formula	symmetry	case	observed	method	remark	atomic volume [Å³/atom]
Ca2PtO4	Imma	-	-	r2SCAN	-	14.1
AuH4WNS4	I-4	-	-	SCAN+rVV10	-	16.1
YHfInAl	P4mm	-	-	r2SCAN+D3(BJ)-ATM	-	21.8
ZrWSSe3	P3m1	-	-	rev-vdW-DF2	-	22.2
Nb2Ta2AsSb3	Pmm2	-	-	HSEsol	-	19.6
NaLa5S8	I-4	-	-	PET-OMat-S+D3(BJ) (machine-learned potential)	-	23.0
pyrochlore calcium pyrotantalate	-	-	volume = 12.67 Å³/atom (diffraction)	WC	-	12.9
Nb2Ca3O8	C2/m	-	-	PBEsol	-	14.4
Cu5Au3	Cmmm	external pressure of 3 GPa	-	EAM (force field)	-	13.5
B2ClBr5	Pm	external pressure of 8 GPa	-	PET-MAD-S 1.6+D3(BJ) (machine-learned potential)	-	21.0
Ga2Ag2Y	Fmmm	-	-	MACE-MPA-0 (machine-learned potential)	-	20.1
Ga2MoTi3	P4/mmm	-	-	PET-MAD-S 1.6 (machine-learned potential)	-	15.8
SnAu2SrBa	C2	-	-	HSE06	-	29.2
Sn2Ge2S3Se	Cm	-	-	r2SCAN	doubtful: it relaxed to a cell whose proportions differ from the given one's by over 8%	24.3
thorium oxide	Fm-3m	external pressure of 3 GPa	ThO2 (Fm-3m) at ambient pressure: volume = 14.63 Å³/atom (diffraction)	PBEsol	-	14.1
NiAu2Zn	P4mm	-	-	r2SCAN+rVV10	-	14.5